[PET-OMat-S (machine-learned potential)] Cd3PbSe4 (#38): softest optical mode frequency at q = 0 (negative if unstable) = 21.72 1/cm
[DFT-PBE] La2LuAl3O9 (#65): average volume per atom = 10.7 Å³ per atom
[LDA (VWN)] NbPI (P-6m2): density of states within about 0.2 eV of the Fermi energy = 0.899 states/eV per atom
[r²SCAN+SOC] PtCu3Sn4 (#10), under biaxial strain of +2% in the (010) plane: density of states within about 0.2 eV of the Fermi energy = 0.353 states/eV per atom
[DFT-PBEsol] ZnSnO3 (#62) (remark: doubtful: it includes the strain energy of another functional's geometry): total energy with respect to the R3c structure = 39.58 meV atom⁻¹
[DFT-PBE] GeHfO4 (#65), ε_[001] = -2.4%, uniaxial: average volume per atom = 11.3 Å³ per atom; vs measured: unstrained GeHfO4 (I41/a): volume = 10.34 Å³/atom (diffraction)
[GW (G0W0@PBE)] zinc-blende BP (F-43m): calculated band gap = 1.92 eV; vs measured: band gap = 2.0 eV (298 K)
[PET-OMat-S (machine-learned potential)] CuSnSb2 (#160): Hill shear modulus = 11.31 GPa, Young's modulus E in the Hill approximation = 31.26 GPa, single-crystal elastic constant C11 = 64.06 GPa, single-crystal elastic constant C12 = 43.06 GPa, single-crystal elastic constant C13 = 27.95 GPa, single-crystal elastic constant C33 = 69.48 GPa